Simulation summary

| Formula | Space group | System | Method | Remark | Result | expt. |
|---|---|---|---|---|---|---|
| ordered Sn0.375Si0.125Ge0.5 | P3m1, no. 156 | neutral tin vacancy (site 1 of 3), 32-site supercell, all Δμ = 0 relative to the elemental phases | PBE | - | defect formation enthalpy ΔH_f 1.59 eV | - |
| Si2CGe | R3m, no. 160 | neutral carbon on the silicon site (next to 1 C), 28-atom simulation cell | GFN1-xTB (tight binding) | - | density of states N(E) averaged over approximately E_F ± 0.4 eV 0.127 states/eV per atom | - |
| YGaAl2O6 | R3, no. 146 | - | r²SCAN | - | hole effective mass m_h* harmonically averaged over directions 2.286 m0 | - |
| Li3Sb | P63/mmc, no. 194 | (11-20)-oriented surface, 4.6 Å thick film | PBE | doubtful: it includes the strain energy of another functional's geometry | surface energy γ 0.58 J m-2 | - |
| Ge3N4 | P31c | neutral H interstitial, 28-atom cell | PBE | - | displacement d_max of the most displaced host atom 0.255 angstrom | - |
| Ga3PAs2 | Cm, no. 8 | nitrogen substitutional on phosphorus, 1 of 6 replaced | r²SCAN | doubtful: it includes the strain energy of another functional's geometry | substitution energy E_sub 1.31 eV | - |
| InSn3 | Fm-3m | - | r²SCAN | doubtful: the k-mesh, or the interpolation on it, may be too coarse | volume per atom 27.3 Å³/atom | - |
| GeHf2O6 | C222, no. 21 | nitrogen substitutional on oxygen (next to 2 Hf), 16.7% N substitution | AM05 | - | computed widest gap in the density of states around E_F 3.130 eV; computed HOMO-LUMO gap 0.000 eV | - |
| Ta2MoCN2 | Amm2 | (010) surface, 18.2 Å film | PBEsol | - | density of states N(E) averaged over approximately E_F ± 0.2 eV 0.375 states/eV per atom | - |
| InGa2Sb3 | Cm | (010) surface, 20.2 Å film | SevenNet-0 (machine-learned potential) | - | surface energy γ 0.33 J m-2 | - |
| ordered Ta0.2Nb0.8N | Amm2, no. 38 | fluorine substitutional on nitrogen (site 3 of 5), 20% F substitution | PBEsol | - | avg. dopant–NN distance (6 neighbors) 2.572 angstrom; volume change per atom 19.43 % | - |
| orthorhombic SiP2 | Pbam, no. 55 | - | HSE06@PBE | - | computed minimum direct band gap 1.846 eV | optical gap = 1.89 eV (300 K, optical absorption) |
| vacancy-ordered double perovskite Cs2WCl6 | - | - | r²SCAN | doubtful: the average over energy may be far from the value at the Fermi level itself, and can even change the other way | density of states N(E) averaged over approximately E_F ± 0.2 eV 1.486 states/eV per atom | - |
| BaAl2Te4 | I422, no. 97 | (100)-oriented surface, 8.5 Å thick film | HSE06 | - | E_vac − E_CBM 3.14 eV | - |
| Ni2MnIn | Fm-3m | neutral In vacancy, 32-atom cell | PBEsol | - | density of states N(E) averaged over approximately E_F ± 0.4 eV 0.714 states/eV per atom; degree of spin polarisation around E_F -26.67 %; total spin magnetic moment of the cell 33.58 μB; maximum local spin moment 3.601 μB | - |
| diamond (C) | - | (110)-oriented surface, H-passivated thin film, t = 3.8 Å | PBEsol | - | computed E_g 2.78 eV | bulk C (diamond, Fd-3m): band gap = 5.5 eV (298 K) |
| TiPtSi | Pnma, no. 62 | indium substitutional on silicon, 1 of 8 replaced | r2SCAN+SOC | doubtful: it includes the strain energy of another functional's geometry | substitution energy E_sub 2.34 eV | - |
| FeTe | Cmme, no. 67 | gallium substitutional on iron, -2.4% (001) epitaxial strain, dopant fraction 1/16 | r²SCAN | - | density of states N(E) averaged over approximately E_F ± 0.4 eV 0.572 states/eV per atom; degree of spin polarisation around E_F -7.52 %; total spin magnetic moment of the cell 2.375 μB; maximum local spin moment 2.781 μB | - |
| InGa4As5 | R3m | (11-20) surface, 4.1 Å film | PBE | - | ionization potential (IP) 5.21 eV | - |
| ordered W0.75Mo0.25Si2 | Cmmm, no. 65 | - | PBEsol | - | θ_D from elastic constants 645.5 K | - |
| ordered Sn0.5Ge0.5 | P63mc, no. 186 | (11-20)-oriented surface, H-passivated thin film, t = 8.6 Å | PW91 | - | ionization potential (IP) 4.73 eV | - |
| PbF2 | P41212, no. 92 | (001)-oriented surface, 6.0 Å thick film | PBEsol | - | surface energy γ 0.35 J m-2 | - |
| Ag | - | (0001)-oriented film, ≈7-Å-thick layer | RPBE | doubtful | density of states N(E) averaged over approximately E_F ± 0.2 eV 0.301 states/eV per atom | - |
| Li6CuAl | P-6m2, no. 187 | silver substitutional on lithium (site 1 of 2), 8.33% Ag substitution | PBEsol | - | density of states N(E) averaged over approximately E_F ± 0.4 eV 0.364 states/eV per atom | - |
| tetrataenite (NiFe) | - | - | PBEsol | - | density of states N(E) averaged over approximately E_F ± 0.4 eV 0.803 states/eV per atom; degree of spin polarisation around E_F -28.01 %; maximum local spin moment 2.525 μB | Fe0.5Ni0.5 (alloy, Fm-3m): ordered moment = 2.54 μB (single crystal, for Fe, 300 K, disordered, neutron scattering) |
| rhombohedral GeSe | R3m | sheet, 2 layers | rev-vdW-DF2 | - | average nearest-neighbor distance 2.566 angstrom; out-of-plane distance between the outermost atoms 5.919 angstrom; average spacing between adjacent layers 4.479 angstrom | - |
| ordered In0.8Ga0.2As | Cm, no. 8 | - | PBE | - | unit cell dimension a 7.467 angstrom; lattice constant b 21.57 angstrom; unit-cell parameter c 4.312 angstrom | - |
| ordered BiSbS1.5Te1.5 | - | nanosheet | r²SCAN | - | E_vac − E_CBM 4.74 eV | - |
| LiNbO3 | - | (10-11)-oriented film, about 9 Å thick, with selenium in place of the outermost oxygen | HSE06@PBE | - | computed E_g 3.40 eV | - |
| ordered MgSn0.5Si0.5O3 | R3, no. 146 | antimony substitutional on silicon, 1 of 4 replaced | PBEsol | - | total spin magnetic moment of the cell 0.926 μB; maximum local spin moment 0.203 μB | - |
| Al | Fm-3m | (110) surface, 11.4 Å film | PBEsol | - | average nearest-neighbor distance 2.802 angstrom; film thickness t from the outermost nuclear positions 9.866 angstrom; smallest interatomic separation 2.790 angstrom | - |
| Sn2SSe3 | Pm | sheet, 1 layer | PBE+D3(BJ) | doubtful | E_vac − E_CBM 5.31 eV | - |